Compound, Symmetry, System, Method, Remark, Result, measured
SrSiN2, "P21/c, no. 14", -, "PBEsol ΔSCF, scaled to measurement", -, estimated lowest 4f→5d absorption energy of Ce³⁺ 3.16 eV, -
Ba2MgH6, "R-3m, no. 166", -, r2SCAN+rVV10, -, shear modulus G 32 GPa; elastic modulus 75 GPa, -
LuAcS3, "Pnma, no. 62", -, r2SCAN+rVV10, -, B0 76 GPa, -
(1 1 -1) TaTe2I2 surface, "C2/m, no. 12", -, r2SCAN+rVV10, -, surface energy per unit area 0.17 J m⁻², -
GeTeSe, "Pna21, no. 33", -, r2SCAN+rVV10, -, average volume per atom 30.2 Å³/atom, -
layered alpha-LiAlO2, -, "neutral O vacancy, O-rich", r2SCAN meta-GGA, -, formation energy E_f 7.36 eV, -
Rb3Sr5Ru4MoRe3O32, "P-4, no. 81", -, r2SCAN meta-GGA, -, computed band gap Eg 0.98 eV, -
NiAuZn, "P4mm, no. 99", -, r2SCAN+rVV10, -, B0 169 GPa, -
La6Ac2O10NF, "P2/m, no. 10", -, HSE06 hybrid DFT, -, computed band gap Eg 3.52 eV, -
BaLa2O4, R3m, -, HSE06 hybrid DFT, -, enthalpy of formation -3.21 eV/atom, -
(1 1 1) Li3La8CuNb4O24 surface, "P-1, no. 2", -, r2SCAN meta-GGA, may be polar, surface energy per unit area 0.89 J m⁻², -
Ba2Cu5Si2, "C2/m, no. 12", -, r2SCAN meta-GGA, -, energy above the lowest-energy combination of other phases 32 meV atom⁻¹; DOS at EF 0.20 per eV per atom, -
GdTaO4, "P2/c, no. 13", -, r2SCAN meta-GGA, -, average volume per atom 12.6 Å³/atom, volume 12.61 Å³/atom (diffraction)
Cs2SiCl4, "Pnma, no. 62", -, r2SCAN+rVV10, -, magnetization M 0.00 μ_B/atom, -
MgV2O6, "P-3, no. 147", -, HSE06 hybrid DFT, -, computed Eg^dir 4.09 eV, -
Zr7Ga4C5, P-3m1, -, r2SCAN meta-GGA, -, magnetization M 0.00 μ_B/atom, -
Ga2TeSe, R3m, -, r2SCAN meta-GGA, -, B0 20 GPa, -
TlNi2S2, "I4/mmm, no. 139", -, r2SCAN meta-GGA, -, average volume per atom 18.4 Å³/atom, volume 18.36 Å³/atom (diffraction)
Sc4Nb4F27, P-1, "element: F, temperature: 800, vacancies: 2", "PET-OMat corrected by r2SCAN, by classical dynamics", -, "base-10 logarithm of the fluorine tracer diffusivity D* (or its upper bound) at 800 K and 2% vacancies on the F sublattice, by MD using a DFT-corrected machine-learning potential -6.10 cm²/s; log10 partial ionic conductivity of fluorine at 800 K with 2% of F sites unoccupied (DFT-corrected force-field MD, value or upper bound) -1.14 S/cm; activation energy of fluorine self-diffusion with 2% vacancies on the fluorine sublattice from molecular dynamics with a DFT-corrected interatomic potential 0.41 eV", -
Fe2AlB2, "P4/mbm, no. 127", -, r2SCAN meta-GGA, -, maximum on-site magnetic moment 1.56 μ_B; magnetization 0.79 T; absolute value of the spin polarization at EF 85 %; FM stabilisation energy against the most favourable competing order 20 meV per magnetic atom, "Fe2AlB2 (Cmmm): saturation moment per atom 0.48 μB (2 K, saturation magnetisation); Fe2AlB2 (orthorhombic Fe2AlB2 type, Cmmm): ordered moment 1 μB (powder, for Fe, magnetometry)"
Cs2CdGeSe4, I-42m, -, HSE06+D3, -, average volume per atom 30.5 Å³/atom, -
Cs3RbTlAl3S8, "C2, no. 5", -, r2SCAN meta-GGA, -, mass per unit volume 3.34 g/cc; energy above the lowest-energy combination of other phases 35 meV atom⁻¹; crystal binding energy relative to isolated atoms 3.78 eV/atom, -
MgScInSe4, "Imma, no. 74", -, "an optimally tuned hybrid (PBE-based, with a spin-orbit correction)", -, computed Eg^dir − Eg (optimally tuned hybrid) 0.00 eV, -
Na8As2S, C2/m, -, r2SCAN+rVV10, -, magnetization M 0.00 μ_B/atom, -